Simulation summary

alpha-NiMoO4 (C2/m), +0.8% biaxial strain in the (001) plane by hybrid DFT (HSE06) -> hole eff. mass (directional harmonic avg.) 1.441 mₑ, highest spin moment of any atom 1.748 μ_B, strain energy per atom 0.936 meV atom⁻¹, mean in-plane stress (negative in compression) 1.519 GPa; vs observed: unstrained NiMoO4 (C2/m): ordered moment = 1.62 μB (for Ni, 1.5 K, neutron powder diffraction)
Ni₂Pd₄Co₃In₃ intermetallic (No. 156) by DFT-PBEsol -> formation energy from the elements -0.06 eV/atom